Mg2Y2LuIn (P-3m1)
functional: HSE06
theoretical E_g: 0.0 eV

Mg4HgSe2Te3 (Imm2), using the Mg4MnSe2Te3 cell parameters
functional: HSE06
theoretical E_g: 2.0 eV

VSTe (P3m1)
functional: HSE06
theoretical E_g: 0.0 eV

TiNb3C2N2 (P4/mmm)
functional: r²SCAN+SOC
theoretical E_g: 0.0 eV

Si6SnC2Ge3 (Fmm2)
functional: r2SCAN
theoretical E_g: 0.3 eV

K3InCl6 (R-3)
functional: Hartree-Fock
theoretical E_g: 12.4 eV

Al2AsSb (P3m1), at 1.5 GPa
functional: PBEsol
theoretical E_g: 0.4 eV

GeSnTeSe (Cm)
functional: HSE06
theoretical E_g: 0.6 eV

Ta2AlC MAX phase (P63/mmc)
functional: AM05
theoretical E_g: 0.0 eV
measured: band gap 0 eV (211 MAX phase, a metal, no gap)

TiRuCoGa (F-43m), under 8 GPa pressure
functional: HSE06
remark: doubtful
theoretical E_g: 0.5 eV

YAlSi (P-6m2)
functional: GAM
remark: doubtful: it relaxed to a cell whose proportions differ from the given one's by over 8%
theoretical E_g: 0.0 eV

Mo2PdTe3Se3 (R3)
functional: HSE06
theoretical E_g: 0.0 eV

Ca6InGaO2 (Fm-3m), under 1 GPa pressure
functional: PBEsol
theoretical E_g: 0.0 eV

Ta5Al (Cmmm)
functional: PBEsol
theoretical E_g: 0.0 eV

AlB4N5 (I-4m2), -2.25% isotropic strain within the (001) plane
functional: M06-2X
theoretical E_g: 7.4 eV

BaCaSn (P4/nmm)
functional: HSE06
theoretical E_g: 0.7 eV

Ga2AlBP4 (R3m), -2.25% isotropic strain within the (11-20) plane
functional: AK13
theoretical E_g: 1.1 eV

LuAuTe2 (R-3m), using the ScAuTe2 cell parameters
functional: PBEsol
theoretical E_g: 0.0 eV

PtSiS (Pca21), at 10 GPa
functional: PBEsol
theoretical E_g: 1.5 eV

chalcopyrite CdGeAs2 (I-42d), at 2 GPa
functional: HISS+SOC
theoretical E_g: 1.0 eV
measured: CdGeAs2 (I-42d) at ambient pressure: band gap 0.57 eV

KAuC2 (P4_2/mmc), -1.2% isotropic strain within the (001) plane
functional: PBEsol
theoretical E_g: 1.8 eV

hexagonal yttrium disilicide, +1.6% [0001] uniaxial strain
functional: TPSS
theoretical E_g: 0.0 eV
measured: unstrained YSi2 (phase not stated): band gap 0 eV (metallic, no gap)

GdCuO2 (P6_3/mmc), under 4.5 GPa pressure
functional: HSE06+SOC
theoretical E_g: 3.8 eV

Hf2ZrSSe5 (Cm)
functional: optB88-vdW
theoretical E_g: 0.6 eV